First-principles data

According to PBE+U, LiTbMn6O8 [R3] has a mean atomic volume of 12 A^3/atom.

At the HSEsol level, WCu$_{2}$S$_{2}$Se$_{2}$ [Fmm2, No. 42] shows a calculated band gap of 1.9 eV.

At the DFT (LDA) level, FePS$_{3}$ [C2/m, No. 12] (remark: doubtful: it includes the strain energy of another functional's geometry) shows a formation energy from the elements of -0.3 eV per atom.

At the r2SCAN+rVV10 level, Ta$_{3}$CB$_{2}$ [Amm2, No. 38] (constrained to the Ta$_{3}$CN$_{2}$ lattice) shows a density of states N(E) averaged over approximately E$_{F}$ ± 0.4 eV of 0.420 states/eV per atom.

At the DFT-PBEsol level, NiCo$_{2}$RuSi$_{8}$ [Pmmm, No. 47] (strained +2.4% in shear between [010] and [100]) shows a density of states N(E) averaged over approximately E$_{F}$ ± 0.4 eV of 0.340 states/eV per atom, an E(ε) − E(0) of 2.054 meV/atom and a shear stress σ$_{s}$ of 2.126 GPa.

At the DFT (r2SCAN) level, an atomically thin sheet of SnCuO$_{2}$ (remark: without LO-TO splitting) shows a maximum zone-center phonon frequency (no LO-TO splitting) of 587 cm-1.

At the PBE+U level, Mn$_{2}$Mg$_{2}$CaO$_{7}$ [Cmc2$_{1}$, No. 36] shows a formation energy from the elements of -2.5 eV per atom.

At the PBE0@PBE level, ordered In$_{0.5}$Ga$_{0.25}$Al$_{0.25}$Sb [Pmm2, No. 25] (uniaxially strained by +2% along [010]) shows a calculated band gap of 1.4 eV.

At the PBE+D3(BJ) level, ordered InTe$_{0.375}$Se$_{0.375}$S$_{0.25}$ [P3m1, No. 156] (strained +1.5% in shear between [1$\bar{1}$00] and [0001]) (remark: doubtful: the gap is so narrow that the bands may be crossed or inverted) shows a calculated band gap of 0.1 eV.

At the WC level, AuCu3-type YSn3 [Pm-3m] shows a calculated band gap of 0.0 eV.

At the DFT (LDA) level, AlGaNP [Pmm2, No. 25] (-1% isotropic strain within the (001) plane) shows an E(ε) − E(0) of 1.722 meV/atom and a mean in-plane stress σ$_{∥}$ (positive = tensile) of -1.787 GPa.

At the DFT-PBE level, MoN [P6$_{3}$/mmc, No. 194] (-0.8% isotropic strain within the (0001) plane) shows a density of states N(E) averaged over approximately E$_{F}$ ± 0.2 eV of 0.393 states/eV per atom, an E(ε) − E(0) of 3.005 meV/atom and a mean in-plane stress σ$_{∥}$ (positive = tensile) of -5.744 GPa.

At the DFT-PBE level, an atomically thin sheet of MoSe$_{2}$ (uniaxial strain of +0.5% in the sheet plane, transverse to the shortest primitive vector) shows an electron affinity of 3.9 eV.

At the GLLB-SC level, LiC [Immm, No. 71] (remark: doubtful) shows a m$_{e}$* of 0.78 m₀.

At the HSE06@PBE level, ordered Hg$_{0.125}$Zn$_{0.875}$Se$_{0.125}$Te$_{0.875}$ [Pm, No. 6] (uniaxially strained by +1% along [001]) shows a calculated band gap of 1.3 eV.

At the DFT-PBEsol level, greenockite (CdS) shows a mean atomic volume of 25 A^3/atom. Experimentally, CdS (P63mc) has a volume of 25.12 Å³/atom (diffraction).